Calculated properties

Formula & Space group & System & Theory & Remark & Result & expt. \\
\hline
Cu3Au-type Ir3Hf & - & under 2 GPa & DFT-LDA & - & volume per atom 14.7 Å^3/atom & Ir3Hf (Pm-3m) at ambient pressure: volume = 15.23 Å³/atom (diffraction) \\
WV2HfO10 & P4 & under 5 GPa & r2SCAN meta-GGA & - & onset of the high-absorption region (α ≥ 10/μm) 3.439 eV; reflectance R at λ = 589 nm 20.83 %; index of refraction at 589 nm 2.678; imaginary part of the refractive index at 589 nm 0.067; index of refraction at 193 nm 1.983; imaginary part of the refractive index at 193 nm 1.006 & - \\
InCs2Sb & P2_1/m & -0.5% [010] uniaxial strain & HSE06 hybrid DFT & - & unit-cell parameter a 7.905 angstrom; b 4.642 angstrom; c lattice constant 11.41 angstrom; ρ 4.183 g/cm3; average nearest-neighbor distance ⟨dNN⟩ 3.421 angstrom; shortest bond length from In to its first coordination sphere 2.923 angstrom & - \\
InLaSr2Te4 & P2/m & - & DFT (PBEsol) & - & B0 36 GPa & - \\
LaMnIrP2 & F222 & - & MACE-MPA-0 (machine-learned potential) & - & B0 84 GPa & - \\
Rb2SeI6 & Fm-3m & - & HSEsol & - & Poisson's ratio (Hill) 0.292; longitudinal wave speed cL in a polycrystal 2.115 km/s; polycrystalline transverse sound velocity 1.145 km/s; θD from the mean sound velocity 111.4 K & - \\
C6H6O7 & P2_12_12_1 & under 1.5 GPa & DD-r2SCANH & - & calculated lowest direct bandgap 8.801 eV & - \\
AlPSiS & P3m1 & - & HLE16 & - & conduction-band effective mass 0.50 mₑ & - \\
PtGe & P63/mmc & on the lattice of NiGe & TASK & - & DOS near EF (about ±0.2 eV) 0.234 states/eV per atom & - \\
Mg2PN3 & Cmc21 & -1.2% biaxial strain in the (100) plane & HSE06 hybrid DFT & - & volume per atom 10.5 Å^3/atom & unstrained Mg2PN3 (Cmc21): volume = 10.87 Å³/atom (diffraction) \\
Ca2SeF2 & P-3m1 & - & DFT-LDA & - & static dielectric constant ε0 9.2 & - \\
HgNa2GeS4 & I-42m & - & r2SCAN meta-GGA & - & calculated lowest direct bandgap 1.899 eV & - \\
SnAu2Al2 & P3m1 & at the lattice parameters of Ga2Au2Sn & LAK & - & calculated bandgap 0.00 eV & - \\
SnGe4Se5 & Immm & +1% uniaxial strain along [001] & SOGGA11 & - & calculated bandgap 0.00 eV & - \\
Sn3Pb4S7 & R3m & - & MS0 & doubtful: the gap is so narrow that the bands may be crossed or inverted & calculated bandgap 0.11 eV & - \\
La4PTe2O & P2/m & - & BEEF-vdW & doubtful: it includes the strain energy of another functional's geometry & formation energy from the elements -1.84 eV/atom & - \\